Calculated properties

rutile ruthenium(IV) oxide, [001] axis strained uniaxially by -1% / optB88-vdW / volume per atom 10.7 Å³ per atom [expt.: unstrained RuO2 (P42/mnm): volume 10.45 Å³/atom (diffraction)]